{"formula": "Cd₂Zn₃S₃Se₂", "sg": "R3m", "xc": "DFT-PBEsol", "cell length a [Å]": 3.994, "cell parameter along the c axis [Å]": 49.26, "crystal density [g cm⁻³]": 4.943, "average distance from each atom to its closest neighbor [Å]": 2.392, "shortest Zn–neighbor distance in the first coordination shell [Å]": 2.309, "maximum first-shell bond length around zinc [Å]": 2.447}
{"formula": "Sr₂BiSbO₆", "sg": "R3̄", "xc": "DFT-HSE06", "cell length a [Å]": 5.995, "cell parameter along the c axis [Å]": 14.25, "crystal density [g cm⁻³]": 6.760, "average distance from each atom to its closest neighbor [Å]": 2.130, "shortest Sb–neighbor distance in the first coordination shell [Å]": 1.996, "maximum first-shell bond length around antimony [Å]": 1.996}
{"formula": "hexagonal Ni₃Sn", "case": "uniaxial strain ε = +1% along [0001]", "lab value": "unstrained Ni3Sn (hP8, P63/mmc): a = 5.29 Å", "xc": "DFT-r2SCAN", "cell length a [Å]": 5.236, "cell parameter along the c axis [Å]": 4.252, "crystal density [g cm⁻³]": 9.697, "average distance from each atom to its closest neighbor [Å]": 2.537, "shortest Ni–neighbor distance in the first coordination shell [Å]": 2.509, "maximum first-shell bond length around nickel [Å]": 2.727}
{"formula": "AgIn₈", "sg": "I4/mmm", "case": "P = 4 GPa", "xc": "DFT-r2SCAN", "cell length a [Å]": 9.338, "cell parameter along the c axis [Å]": 4.805, "crystal density [g cm⁻³]": 8.136, "average distance from each atom to its closest neighbor [Å]": 3.045, "shortest In–neighbor distance in the first coordination shell [Å]": 3.038, "maximum first-shell bond length around indium [Å]": 3.330}
{"formula": "Co₂NiIr₂Al₅", "sg": "P1̄", "xc": "DFT-r2SCAN", "cell length a [Å]": 6.471, "lattice parameter b [Å]": 6.523, "cell parameter along the c axis [Å]": 6.539, "crystal density [g cm⁻³]": 9.366, "average distance from each atom to its closest neighbor [Å]": 2.481}
{"formula": "Pt7Pb", "sg": "Fm-3m", "xc": "DFT-r2SCAN", "cell length a [Å]": 8.040, "crystal density [g cm⁻³]": 20.10, "average distance from each atom to its closest neighbor [Å]": 2.843, "shortest Pt–neighbor distance in the first coordination shell [Å]": 2.843, "maximum first-shell bond length around platinum [Å]": 2.843}
{"formula": "NiPt", "sg": "Amm2", "xc": "DFT-r2SCAN", "cell length a [Å]": 4.393, "lattice parameter b [Å]": 7.909, "cell parameter along the c axis [Å]": 4.581, "crystal density [g cm⁻³]": 15.89, "average distance from each atom to its closest neighbor [Å]": 2.592}
{"formula": "α-Pt₂Si", "lab value": "a = 3.933, c = 5.91 Å (tetragonal), density = 16.268 g/cm³ (X-ray)", "xc": "DFT-r2SCAN", "cell length a [Å]": 3.945, "cell parameter along the c axis [Å]": 5.966, "crystal density [g cm⁻³]": 14.96, "average distance from each atom to its closest neighbor [Å]": 2.473}
{"formula": "Ag2ZnSiO4", "sg": "I-4", "xc": "DFT-r2SCAN", "cell length a [Å]": 4.999, "cell parameter along the c axis [Å]": 8.288, "crystal density [g cm⁻³]": 5.985, "average distance from each atom to its closest neighbor [Å]": 1.864}
{"formula": "LiCrO₂", "sg": "C2/m", "case": "ε_biax = +1.5% in the (001) plane", "xc": "DFT-PBEsol", "cell length a [Å]": 4.926, "lattice parameter b [Å]": 2.948, "cell parameter along the c axis [Å]": 5.041, "crystal density [g cm⁻³]": 4.362, "average distance from each atom to its closest neighbor [Å]": 2.011, "shortest O–neighbor distance in the first coordination shell [Å]": 1.991}
{"formula": "Pb₃SnMgTe₅", "sg": "R3m", "case": "uniaxial strain ε = -3% along [112̄0]", "xc": "DFT-r2SCAN", "cell length a [Å]": 4.554, "cell parameter along the c axis [Å]": 56.39, "crystal density [g cm⁻³]": 7.087, "average distance from each atom to its closest neighbor [Å]": 3.070, "shortest Mg–neighbor distance in the first coordination shell [Å]": 2.902, "maximum first-shell bond length around magnesium [Å]": 3.739}
{"formula": "In₄SiO₈", "sg": "C2/m", "case": "P = 12 GPa", "xc": "DFT-r2SCAN", "cell length a [Å]": 12.58, "lattice parameter b [Å]": 3.101, "cell parameter along the c axis [Å]": 9.701, "crystal density [g cm⁻³]": 6.738, "average distance from each atom to its closest neighbor [Å]": 1.935, "shortest Si–neighbor distance in the first coordination shell [Å]": 1.682}
{"formula": "SbSe2", "sg": "C2/m", "case": "+2% biaxial strain in the (001) plane", "xc": "HSE06+D3", "cell length a [Å]": 16.53, "lattice parameter b [Å]": 4.128, "cell parameter along the c axis [Å]": 12.25, "crystal density [g cm⁻³]": 5.535, "average distance from each atom to its closest neighbor [Å]": 2.507, "shortest Se–neighbor distance in the first coordination shell [Å]": 2.359}
{"formula": "Ta₈Co", "sg": "I4/mmm", "case": "ε_biax = -2% in the (001) plane", "xc": "DFT-r2SCAN", "cell length a [Å]": 9.439, "cell parameter along the c axis [Å]": 3.392, "crystal density [g cm⁻³]": 16.55, "average distance from each atom to its closest neighbor [Å]": 2.761, "shortest Co–neighbor distance in the first coordination shell [Å]": 2.743, "maximum first-shell bond length around cobalt [Å]": 2.743}
{"formula": "Cu₃Fe₂Co", "sg": "Pm", "case": "P = 6 GPa", "xc": "DFT-PBEsol", "cell length a [Å]": 2.427, "lattice parameter b [Å]": 4.084, "cell parameter along the c axis [Å]": 6.681, "crystal density [g cm⁻³]": 9.191, "average distance from each atom to its closest neighbor [Å]": 2.427, "shortest Fe–neighbor distance in the first coordination shell [Å]": 2.427}
{"formula": "Sr₂PtCoSi₂", "sg": "P4̄m2", "case": "ε_biax = -1.6% in the (001) plane", "xc": "DFT-r2SCAN", "cell length a [Å]": 3.886, "cell parameter along the c axis [Å]": 9.382, "crystal density [g cm⁻³]": 5.689, "average distance from each atom to its closest neighbor [Å]": 2.617, "shortest Sr–neighbor distance in the first coordination shell [Å]": 3.155, "maximum first-shell bond length around strontium [Å]": 3.465}
{"formula": "LaFe3Ge2", "sg": "P63/mmc", "case": "no spin", "xc": "DFT-r2SCAN", "cell length a [Å]": 3.977, "cell parameter along the c axis [Å]": 14.10, "crystal density [g cm⁻³]": 7.766, "average distance from each atom to its closest neighbor [Å]": 2.451}
{"formula": "Cd₃ZnTe₂Se₂", "sg": "P1", "xc": "DFT-PBEsol", "cell length a [Å]": 6.183, "lattice parameter b [Å]": 6.189, "cell parameter along the c axis [Å]": 7.531, "crystal density [g cm⁻³]": 5.750, "average distance from each atom to its closest neighbor [Å]": 2.573}
{"formula": "CaPtO₃", "sg": "P6₃22", "xc": "DFT-HSE06", "cell length a [Å]": 5.395, "cell parameter along the c axis [Å]": 5.460, "crystal density [g cm⁻³]": 6.832, "average distance from each atom to its closest neighbor [Å]": 2.092}
{"formula": "In₂Ga₂ZnCuO₈", "sg": "Pm", "case": "uniaxial strain ε = -1% along [010]", "xc": "DFT-r2SCAN", "cell length a [Å]": 5.852, "lattice parameter b [Å]": 3.330, "cell parameter along the c axis [Å]": 8.598, "crystal density [g cm⁻³]": 6.373, "average distance from each atom to its closest neighbor [Å]": 1.973, "shortest O–neighbor distance in the first coordination shell [Å]": 1.919}
{"formula": "Ba3Ag2P4", "sg": "C2/m", "xc": "DFT-PBEsol", "cell length a [Å]": 11.67, "lattice parameter b [Å]": 4.397, "cell parameter along the c axis [Å]": 8.507, "crystal density [g cm⁻³]": 5.738, "average distance from each atom to its closest neighbor [Å]": 2.657, "lattice parameter β (conventional cell) [degrees]": 94.51}
{"formula": "TaIr₂", "sg": "Cmmm", "case": "uniaxial strain ε = -1.5% along [100]", "xc": "DFT-r2SCAN", "cell length a [Å]": 3.873, "lattice parameter b [Å]": 12.12, "cell parameter along the c axis [Å]": 3.890, "crystal density [g cm⁻³]": 20.57, "average distance from each atom to its closest neighbor [Å]": 2.724, "shortest Ir–neighbor distance in the first coordination shell [Å]": 2.711}
{"formula": "Ag10AlCd", "sg": "C2/m", "xc": "DFT-r2SCAN", "cell length a [Å]": 9.662, "lattice parameter b [Å]": 8.764, "cell parameter along the c axis [Å]": 4.997, "crystal density [g cm⁻³]": 9.727, "average distance from each atom to its closest neighbor [Å]": 2.859, "lattice parameter β (conventional cell) [degrees]": 100.6}
{"formula": "C3H20N4O10", "sg": "Fmm2", "case": "at 2 GPa", "lab value": "C3H20N4O10 (Fmm2): a = 7.192, b = 15.891, c = 10.491 Å (diffraction, on the paper's own axes)", "xc": "r2SCAN+D3(BJ)", "cell length a [Å]": 6.676, "lattice parameter b [Å]": 15.58, "cell parameter along the c axis [Å]": 10.45, "crystal density [g cm⁻³]": 1.664, "average distance from each atom to its closest neighbor [Å]": 1.090, "shortest O–neighbor distance in the first coordination shell [Å]": 0.976}
{"formula": "MnZn₇", "sg": "R3̄m", "xc": "DFT-PBEsol", "cell length a [Å]": 5.348, "cell parameter along the c axis [Å]": 13.09, "crystal density [g cm⁻³]": 7.879, "average distance from each atom to its closest neighbor [Å]": 2.672}
{"formula": "C₁₀H₂₄Cu₂N₄O₈", "sg": "P1̄", "case": "P = 0.5 GPa", "xc": "r2SCAN+D3(BJ)", "remark": "not the ground state; doubtful: two programs disagree under rVV10", "cell length a [Å]": 6.032, "cell parameter along the c axis [Å]": 8.126}
{"formula": "α-CF₄", "sg": "C2/c", "case": "P = 1.5 GPa", "lab value": "CF4 (C2/c): a = 8.435, b = 4.32, c = 8.48 Å (diffraction, on the paper's own axes)", "xc": "HSE06+D3", "cell length a [Å]": 8.219, "lattice parameter b [Å]": 4.092, "cell parameter along the c axis [Å]": 7.954, "crystal density [g cm⁻³]": 2.496, "average distance from each atom to its closest neighbor [Å]": 1.324, "shortest F–neighbor distance in the first coordination shell [Å]": 1.324}
{"formula": "CrRh3", "sg": "Pm-3m", "case": "+2.4% uniaxial strain along [111]", "xc": "DFT-r2SCAN", "cell length a [Å]": 3.811, "crystal density [g cm⁻³]": 10.83, "average distance from each atom to its closest neighbor [Å]": 2.670, "shortest Cr–neighbor distance in the first coordination shell [Å]": 2.670, "maximum first-shell bond length around chromium [Å]": 2.720, "mean transverse normal strain [%]": -0.393}
{"formula": "Ni2Ge", "sg": "P-62m", "case": "-2% biaxial strain in the (0001) plane", "xc": "DFT-r2SCAN", "cell length a [Å]": 6.350, "cell parameter along the c axis [Å]": 3.024, "crystal density [g cm⁻³]": 8.961, "average distance from each atom to its closest neighbor [Å]": 2.352, "shortest Ge–neighbor distance in the first coordination shell [Å]": 2.310, "maximum first-shell bond length around germanium [Å]": 2.490}
{"formula": "Pb₂Cd₂SSe₃", "sg": "R3m", "xc": "DFT-HSE06", "cell length a [Å]": 4.308, "cell parameter along the c axis [Å]": 48.73, "crystal density [g cm⁻³]": 5.778, "average distance from each atom to its closest neighbor [Å]": 2.724}
{"formula": "FeAuSb₄", "sg": "P2/m", "xc": "DFT-r2SCAN", "cell length a [Å]": 5.378, "lattice parameter b [Å]": 3.916, "cell parameter along the c axis [Å]": 6.534, "crystal density [g cm⁻³]": 8.929, "average distance from each atom to its closest neighbor [Å]": 2.540, "lattice parameter β (conventional cell) [degrees]": 90.36}
{"formula": "Ta₃Nb₂Rh", "sg": "P4/mmm", "case": "ε_biax = -0.75% in the (001) plane", "xc": "DFT-r2SCAN", "cell length a [Å]": 3.243, "cell parameter along the c axis [Å]": 9.792, "crystal density [g cm⁻³]": 13.41, "average distance from each atom to its closest neighbor [Å]": 2.806, "shortest Nb–neighbor distance in the first coordination shell [Å]": 2.823, "maximum first-shell bond length around niobium [Å]": 3.341}